DFT results

ordered In0.6Al0.4P0.2Sb0.8 (space group No. 5), +3% biaxial strain in the (001) plane
functional: GW (G₀W₀@r²SCAN)
theoretical Eg^dir: 0.812 eV

C2H3AgClN (space group No. 11), at 1.5 GPa
functional: DSH
theoretical Eg^dir: 6.056 eV

CH3Br (space group No. 14)
functional: HSEsol
theoretical Eg^dir: 5.631 eV

BaPbTi2O6 (space group Amm2), +0.8% uniaxial strain along [010]
functional: DFT-PBEsol
theoretical Eg^dir: 2.524 eV

Hg2MgS3 (space group No. 9), -1.2% uniaxial strain along [010]
functional: DFT-PBEsol
theoretical Eg^dir: 0.623 eV

CTe2 (carbon ditelluride) (space group No. 62)
functional: B3LYP
theoretical Eg^dir: 2.197 eV

CdZnRbBO3Cl2 (space group No. 146), at 0.5 GPa
functional: PBEsol0
theoretical Eg^dir: 6.024 eV

Cu2AgAsSeS3 (space group Cm)
functional: HSEsol
theoretical Eg^dir: 0.774 eV

ordered Ga0.75Al0.25Se0.75S0.25 (space group No. 156)
functional: r²SCAN+rVV10
theoretical Eg^dir: 1.671 eV

Pb3Sn2Se5 (space group I4/mmm), +1% biaxial strain in the (001) plane, other dimensions held
functional: DFT-HSE06
theoretical Eg^dir: 0.226 eV

ordered Zr0.5Ti0.5SeS (space group No. 10), +1.5% biaxial strain in the (100) plane
functional: HSE06+D3
theoretical Eg^dir: 1.081 eV
energy relative to the unstrained structure: 4.272 meV per atom
average in-plane stress (tensile positive): 2.163 GPa

Ba2AlSnP (space group P21/m)
functional: PBE0
theoretical Eg^dir: 1.534 eV

In7GaSe4S4 (space group P3m1), -3% biaxial strain in the (0001) plane
functional: r²SCAN+D3(BJ)
theoretical Eg^dir: 1.513 eV

IrKTe2 (space group No. 164)
functional: DFT-PBEsol
theoretical Eg^dir: 1.016 eV

ordered In0.4Al0.6As0.6Sb0.4 (space group No. 44)
functional: DFT-HSE06
theoretical Eg^dir: 1.024 eV

ordered Ga0.625Al0.375Te0.375Se0.625 (space group No. 156)
functional: M06-SX
theoretical Eg^dir: 1.435 eV

ordered Ti0.5Zr0.5O2 (space group No. 12), +3% uniaxial strain along [001]
functional: DFT (LDA)
theoretical Eg^dir: 3.370 eV
measured: unstrained Ti0.5Zr0.5O2 (alloy, Pbcn): band gap = 3.65 eV (diffuse reflectance at room temperature)

wurtzite cadmium telluride (space group No. 186)
functional: DFT-HSE06
theoretical Eg^dir: 1.599 eV
measured: CdTe (P63mc): band gap = 1.47 eV (film, UV-Vis absorption)

vacancy-ordered double perovskite Rb2PdBr6 (space group Fm-3m)
functional: rev-vdW-DF2
theoretical Eg^dir: 0.352 eV

MnMgO2 (space group No. 11), +2.25% shear strain between [100] and [010]
functional: DFT-PBEsol
theoretical Eg^dir: 1.240 eV

Cs2SeCl2Br4 (space group I4/mmm)
functional: r²SCAN0
theoretical Eg^dir: 3.856 eV

rock-salt strontium oxide
functional: SCAN
theoretical Eg^dir: 3.889 eV
measured: smallest direct gap = 5.79 eV (NaCl structure, 2 K, at X)

SnCsPBr6 (space group No. 149)
functional: SCAN
theoretical Eg^dir: 2.511 eV

Al7Sb5As2 (space group R3m)
functional: DFT-HSE06
theoretical Eg^dir: 1.147 eV

C30H12O4 (space group No. 2)
functional: SCC-DFTB+LJ (tight binding)
theoretical Eg^dir: 1.713 eV
measured: C30H12O4 (P-1): optical gap = 2.2 eV (film, UV-vis absorption onset)

Al7N2P5 (space group I-4m2)
functional: DFT-PBEsol
theoretical Eg^dir: 0.954 eV

BiSr2SbO6 (space group No. 148)
functional: N12
theoretical Eg^dir: 2.948 eV

ordered AgZnAl0.5Ga0.5Se3 (space group No. 1)
functional: mTASK
theoretical Eg^dir: 1.677 eV

C10H10Br4N2Zn (space group No. 14)
functional: rVV10
theoretical Eg^dir: 1.657 eV

CF-type monocalcium aluminate, at 16 GPa
functional: DFT (LDA)
theoretical Eg^dir: 4.717 eV

Zn3Be2S3Te2 (space group No. 160), +5.4% shear strain between [0001] and [1-100]
functional: DFT-HSE06
theoretical Eg^dir: 1.479 eV
harmonic average of the effective mass of holes over crystal directions: 0.311 m0
energy relative to the unstrained structure: 5.513 meV per atom
shear stress σs: 1.553 GPa

C12H4F4Cl2O2 (space group No. 2)
functional: HSE06+D3(BJ)
theoretical Eg^dir: 2.498 eV
harmonic average of the effective mass of holes over crystal directions: 2.177 m0